First-principles data

1. magnesium acetylide (MgC₂) (space group P4₂/mnm), (100)-oriented surface, 3.9 Å film: GW (G₀W₀@r2SCAN) calculated minimum direct band gap 6.808 eV
2. Bi₂Se₂Te (space group R3m): HISS calculated minimum direct band gap 0.968 eV [observed: Bi2Se2Te (alloy, R-3m): band gap = 0.25 eV (ARPES at 10-80 K)]
3. S₃Se₂TeZr₃ (space group Cm), nanosheet, 1 layer: HSEsol calculated minimum direct band gap 0.736 eV
4. lanthanum disulfide (LaS₂) (space group Pnma): HSE calculated minimum direct band gap 1.876 eV
5. HgO₂Sr (space group R-3m), (11-20)-oriented surface, 11.5 Å film: HLE17 calculated minimum direct band gap 2.693 eV
6. BrClO₂Sc₂ (space group Pmm2), nanosheet, 2 layers: N12 calculated minimum direct band gap 3.018 eV
7. S₄ScTa (space group P2/m): sX-LDA calculated minimum direct band gap 0.420 eV
8. Cl₂Fr₄O (space group I4/mmm), (100)-oriented surface, 11.6 Å film: HISS calculated minimum direct band gap 2.024 eV